Benchmark for Zn2(SeO3)F2 (Pnma)

Volume. Calculations give 12.02 Å³/atom with DFT-r2SCAN and 12.28 Å³/atom with DFT-HSE06. Experiment gives 12.00 Å³/atom (153 K, diffraction).